crystal	symmetry	functional	remark	result	observed
cobalt disilicide	Cmce, no. 64	DFT-r2SCAN	metallic, and in good metals electrons carry most of the heat	electronic thermal conductivity by Wiedemann Franz at 300 K 85 W/(m K); bulk over shear modulus 1.67; longitudinal sound speed 8.27 km/s; transverse sound speed 4.77 km/s; mean sound speed 5.30 km/s; Debye temperature 685 K; minimum lattice thermal conductivity 1.9 W/(m K)	CoSi2 (Fm-3m): Debye temperature = 510 K
Ti3Mo	Immm, no. 71	DFT-r2SCAN	metallic, and in good metals electrons carry most of the heat	electronic thermal conductivity by Wiedemann Franz at 300 K 14 W/(m K); bulk over shear modulus 2.54; longitudinal sound speed 5.87 km/s; transverse sound speed 2.98 km/s; mean sound speed 3.34 km/s; Debye temperature 390 K; minimum lattice thermal conductivity 1.0 W/(m K)	Ti0.75Mo0.25 (alloy, bcc (β), Im-3m): Debye temperature = 320 K (calorimetric, low-temperature specific heat)
Sr2Pd4ZnSi3	P-4m2, no. 115	DFT-r2SCAN	metallic, and in good metals electrons carry most of the heat	electronic thermal conductivity by Wiedemann Franz at 300 K 18 W/(m K); bulk over shear modulus 3.13; longitudinal sound speed 4.68 km/s; transverse sound speed 2.22 km/s; mean sound speed 2.49 km/s; Debye temperature 280 K; minimum lattice thermal conductivity 0.72 W/(m K)	-
ZrCoGe2	P4/nmm	DFT-r2SCAN	metallic, and in good metals electrons carry most of the heat	electronic thermal conductivity by Wiedemann Franz at 300 K 36 W/(m K); bulk over shear modulus 1.40; longitudinal sound speed 5.51 km/s; transverse sound speed 3.33 km/s; mean sound speed 3.68 km/s; Debye temperature 433 K; minimum lattice thermal conductivity 1.1 W/(m K)	-
LaAl3Si	I4mm, no. 107	DFT-r2SCAN	metallic, and in good metals electrons carry most of the heat	electronic thermal conductivity by Wiedemann Franz at 300 K 30 W/(m K); bulk over shear modulus 2.41; longitudinal sound speed 5.50 km/s; transverse sound speed 2.84 km/s; mean sound speed 3.18 km/s; Debye temperature 348 K; minimum lattice thermal conductivity 0.84 W/(m K)	-
Nb3P	I-4, no. 82	DFT-r2SCAN	metallic, and in good metals electrons carry most of the heat	electronic thermal conductivity by Wiedemann Franz at 300 K (PBEsol) 3.0 W/(m K); bulk over shear modulus 2.64; longitudinal sound speed 6.29 km/s; transverse sound speed 3.15 km/s; mean sound speed 3.54 km/s; Debye temperature 414 K; minimum lattice thermal conductivity 1.1 W/(m K)	-
W3Mo4	I4/mmm, no. 139	DFT-r2SCAN	metallic, and in good metals electrons carry most of the heat	electronic thermal conductivity by Wiedemann Franz at 300 K 110 W/(m K); bulk over shear modulus 2.07; longitudinal sound speed 5.85 km/s; transverse sound speed 3.17 km/s; mean sound speed 3.54 km/s; Debye temperature 420 K; minimum lattice thermal conductivity 1.1 W/(m K)	-
NbW2Mo5	I4/mmm, no. 139	DFT-r2SCAN	metallic, and in good metals electrons carry most of the heat	electronic thermal conductivity by Wiedemann Franz at 300 K 160 W/(m K); bulk over shear modulus 2.17; longitudinal sound speed 6.00 km/s; transverse sound speed 3.20 km/s; mean sound speed 3.58 km/s; Debye temperature 423 K; minimum lattice thermal conductivity 1.1 W/(m K)	-
BaMg4In8	I4/mmm, no. 139	DFT-r2SCAN	metallic, and in good metals electrons carry most of the heat	electronic thermal conductivity by Wiedemann Franz at 300 K 38 W/(m K); bulk over shear modulus 2.53; longitudinal sound speed 3.31 km/s; transverse sound speed 1.68 km/s; mean sound speed 1.89 km/s; Debye temperature 190 K; minimum lattice thermal conductivity 0.43 W/(m K)	-
Ta3Mo5	Im-3m	DFT-r2SCAN	metallic, and in good metals electrons carry most of the heat	electronic thermal conductivity by Wiedemann Franz at 300 K 160 W/(m K); bulk over shear modulus 2.49; longitudinal sound speed 5.46 km/s; transverse sound speed 2.79 km/s; mean sound speed 3.13 km/s; Debye temperature 367 K; minimum lattice thermal conductivity 0.95 W/(m K)	-
LiRuIn2	Fm-3m	DFT-r2SCAN	metallic, and in good metals electrons carry most of the heat	electronic thermal conductivity by Wiedemann Franz at 300 K 65 W/(m K); bulk over shear modulus 2.34; longitudinal sound speed 4.50 km/s; transverse sound speed 2.35 km/s; mean sound speed 2.63 km/s; Debye temperature 305 K; minimum lattice thermal conductivity 0.78 W/(m K)	-
Rh	R-3m	DFT-r2SCAN	metallic, and in good metals electrons carry most of the heat	electronic thermal conductivity by Wiedemann Franz at 300 K 75 W/(m K); bulk over shear modulus 2.20; longitudinal sound speed 6.04 km/s; transverse sound speed 3.21 km/s; mean sound speed 3.59 km/s; Debye temperature 446 K; minimum lattice thermal conductivity 1.2 W/(m K)	Rh (Fm-3m): longitudinal speed of sound = 6190 m/s, or 6.19 km/s, transverse speed of sound = 3.64 km/s (polycrystal); Rh (fcc, Fm-3m): Debye temperature = 480 K
Pd2AuAl	P4/mmm, no. 123	DFT-r2SCAN	metallic, and in good metals electrons carry most of the heat	electronic thermal conductivity by Wiedemann Franz at 300 K 120 W/(m K); bulk over shear modulus 2.45; longitudinal sound speed 4.77 km/s; transverse sound speed 2.45 km/s; mean sound speed 2.74 km/s; Debye temperature 330 K; minimum lattice thermal conductivity 0.88 W/(m K)	-
HfTiSi2	Pmn21	DFT-r2SCAN	metallic, and in good metals electrons carry most of the heat	electronic thermal conductivity by Wiedemann Franz at 300 K 33 W/(m K); bulk over shear modulus 1.50; longitudinal sound speed 6.32 km/s; transverse sound speed 3.76 km/s; mean sound speed 4.16 km/s; Debye temperature 493 K; minimum lattice thermal conductivity 1.2 W/(m K)	-
Mn2CoIn	Imm2, no. 44	DFT-r2SCAN	metallic, and in good metals electrons carry most of the heat	electronic thermal conductivity by Wiedemann Franz at 300 K (PBEsol) 7.5 W/(m K); bulk over shear modulus 1.65; longitudinal sound speed 4.80 km/s; transverse sound speed 2.78 km/s; mean sound speed 3.08 km/s; Debye temperature 371 K; minimum lattice thermal conductivity 0.94 W/(m K)	-
LaPdIn4	Cmcm	DFT-r2SCAN	metallic, and in good metals electrons carry most of the heat	electronic thermal conductivity by Wiedemann Franz at 300 K 29 W/(m K); bulk over shear modulus 2.21; longitudinal sound speed 3.75 km/s; transverse sound speed 2.00 km/s; mean sound speed 2.23 km/s; Debye temperature 230 K; minimum lattice thermal conductivity 0.52 W/(m K)	-